Computed values

formula, space group, system, observed, theory, remark, result
AgKTe, "P63/mmc, hexagonal", -, -, r2SCAN meta-GGA, -, direction-averaged hole mass mh (harmonic mean) 0.182 m_e
C5Si2TiV2, "P3m1, trigonal", fixed TiNb2Si2C5 cell, -, HSE06 hybrid DFT, -, calculated band gap 0.0 eV
Be3Se4Zn, "P-43m, cubic", -, -, r2SCAN meta-GGA, -, "relative permittivity εr (electronic contribution, averaged over directions) 5.774; n∞ (orientational average) 2.403; Δn (ne − no) 0.000"
MoS2, "P42/mnm, tetragonal", -, "MoS2 (P63/mmc): highest zone-centre phonon = 470 cm⁻¹ (300 K, infrared reflectivity)", HSE06 hybrid DFT, without LO-TO splitting, highest phonon wavenumber at q = 0 (without LO–TO splitting) 487 cm⁻¹
O6Ti2Zr, "Cm, monoclinic", -, -, DFT (PBEsol), -, volume 11 Å³ per atom
InAl4As2Sb3, Cm, "+2% uniaxial strain along [010], other dimensions held", -, DFT (PBEsol), -, energy relative to the unstrained structure 3.408 meV atom⁻¹; axial stress under uniaxial loading (tensile positive) 1.965 GPa
ordered BeSn0.5Ge0.5P2, "I-4, tetragonal", "(001) biaxial strain, ε = -1.5%", -, DFT (PBEsol), -, energy relative to the unstrained structure 4.062 meV atom⁻¹; half-trace of the in-plane stress tensor (compression negative) -2.409 GPa
CuRh2Ti3, "Cmmm, orthorhombic", -, -, r²SCAN+rVV10, -, formation enthalpy -0.6 eV per atom
K2MgSe4Zn2, "C2/m, monoclinic", -, -, HSE06 hybrid DFT, -, calculated band gap 2.9 eV
Nb2NiO6, "C2/m, monoclinic", -, -, vdW-DF, -, magnetization M 0.2 μ_B/atom
MgN2Zr, "R-3m, rhombohedral", -, -, HSE06 hybrid DFT, -, calculated band gap 2.1 eV
zinc-blende GaSb, F-43m, -1.2% biaxial strain in the (111) plane, -, DFT-LDA, -, volume 28 Å³ per atom
ThCr2Si2-type Co2ScSi2, -, -, -, r2SCAN meta-GGA, -, out-of-plane (c-axis) ρλ product 10.46 10⁻¹⁶ Ω m²
CoIrNbRu, "Pmmm, orthorhombic", "(001) biaxial strain, ε = -0.8%", -, HSE06 hybrid DFT, without LO-TO splitting, highest phonon wavenumber at q = 0 (without LO–TO splitting) 232 cm⁻¹
MgCdZn2Se2S2, C2, -0.75% biaxial strain in the (001) plane, -, DFT (PBEsol), -, volume 23 Å³ per atom
NiPb2Pt, "P-3m1, trigonal", -, -, SevenNet-0 (machine-learned potential), -, elastic stiffness c44 34.05 GPa; Poisson's ratio (Voigt–Reuss–Hill average) 0.365; longitudinal sound velocity vl (polycrystalline) 3.124 km s⁻¹; polycrystalline transverse sound velocity 1.441 km s⁻¹; Debye temperature from elastic constants 174.5 K